DFT results

crystal; space group; case; method; result; experimental value
theta-tantalum mononitride; P-6m2; -; PBEsol+SOC; mean atomic volume 10.7 Å³/atom; volume = 10.78 Å³/atom (diffraction)
trigonal Hf2ZrS6; P-3m1; -; rev-vdW-DF2; hole effective mass mh* harmonically averaged over directions 0.709 mₑ; -
cubic SnTiSr2O6; Fm-3m; at a pressure of 1.5 GPa; MACE-MPA-0 (machine-learned potential); mean atomic volume 12.9 Å³/atom; -
cubic ruthenium ditelluride; -; -; PBEsol; mean atomic volume 22.3 Å³/atom; volume = 21.75 Å³/atom (diffraction)